First-principles data

Mg3Hg3Se2Te4 (P3m1) | PET-MAD-S 1.6 (machine-learned potential) | formation energy -0.73 eV per atom
tetragonal AlNiCoNb (P4mm) | r2SCAN | net magnetic moment 0.08 μB per atom
tetragonal CsBr₂F (P4/mmm) | WC | lowest optical phonon at the zone centre (negative if imaginary) 45.45 cm⁻¹
tetragonal GaLiO₂ (P4/mmm) | HSE06@PBE | calculated band gap 3.26 eV [experiment: GaLiO2 (Pna21): optical gap = 5.6 eV (at an unstated temperature, on a sample made by ion exchange)]
rhombohedral GaZn₂CuSe₄ (R3m), +2% biaxial strain in the (0001) plane | PBEsol | density of states within about 0.2 eV of the Fermi level 0.225 states/eV per atom | energy relative to the unstrained cell 6.605 meV/atom | mean in-plane stress, positive in tension 2.350 GPa
CsLaTe2 (R-3m) | MACE-MPA-0+D3(BJ) (machine-learned potential) (remark: without LO-TO splitting) | highest zone-center phonon frequency 136 cm⁻¹
InB4Sb5 (Cm) | r2SCAN | mean distance from the B site to its 4 nearest neighbours 2.319 Å
ZnHgSeTe (R3m) | PBEsol | lowest optical phonon at the zone centre (negative if imaginary) 25.72 cm⁻¹
rhombohedral YKS₂ (R-3m), +1% uniaxial strain along [11-20] | HSE06@PBE | calculated band gap 3.41 eV [experiment: YKS2 (R-3m): band gap = 4.01 eV (doped, band edge in photoluminescence excitation)]
trigonal Cu₂SSe (P3m1) | MACE-MPA-0 (machine-learned potential) (remark: without LO-TO splitting) | highest zone-center phonon frequency 313 cm⁻¹
cubic GaTi₃ (Fm-3m) | PBEsol | energy relative to the P63/mmc structure 136.2 meV/atom | Poisson's ratio (Hill average) 0.369
Sn2PI (Pmc21), -2.25% biaxial strain in the (100) plane | r²SCAN+rVV10 | density of states at the Fermi level 0.187 states/eV per atom
trigonal HfSSe (P3m1) | LDA | calculated smallest direct gap 1.456 eV
hexagonal WNbS₄ (P-6m2), +0.5% biaxial strain in the (0001) plane | GFN1-xTB (tight binding) | density of states within about 0.2 eV of the Fermi level 0.751 states/eV per atom | energy relative to the unstrained cell 0.600 meV/atom | mean in-plane stress, positive in tension 0.931 GPa
hexagonal VNbO₄ (P-6m2) | LDA | net magnetic moment 0.01 μB per atom
rhombohedral Co₄GeSi₃ (R3), +1% biaxial strain in the (0001) plane | PET-OMAD-S (machine-learned potential) | volume 11.0 Å³ per atom
orthorhombic GeSi₃O₈ (Pmm2) | SevenNet-l3i5 (machine-learned potential) | volume 8.4 Å³ per atom
hexagonal WMoS₄ (P-6m2), -0.8% biaxial strain in the (0001) plane | GFN1-xTB (tight binding) (remark: doubtful: it relaxed to a cell whose proportions differ from the given one's by over 8%) | volume 17.1 Å³ per atom
hexagonal Hg₆PAs (P-6m2) | LDA (remark: doubtful: it relaxed to a cell whose proportions differ from the given one's by over 8%) | volume 19.5 Å³ per atom
orthorhombic Al₂InN₃ (Cmc2₁), +1.5% uniaxial strain along [001] | PBE+D2 | calculated smallest direct gap 1.508 eV
monoclinic LaBa₂SbO₆ (C2/m) | PBEsol | volume 16.0 Å³ per atom
AuGaSSe (Cm), -0.5% biaxial strain in the (001) plane | PBE+D4 (remark: doubtful) | density of states within about 0.2 eV of the Fermi level 0.136 states/eV per atom
cubic SnTiPb₂O₆ (Fm-3m) | MACE-MPA-0+D3(BJ) (machine-learned potential) | longitudinal speed of sound in a polycrystal 4.987 km/s | transverse speed of sound in a polycrystal 1.982 km/s | elastic Debye temperature 284.2 K
Mo2WS5Se (P3m1) | LDA (remark: doubtful: it includes the strain energy of another functional's geometry) | formation energy -1.07 eV per atom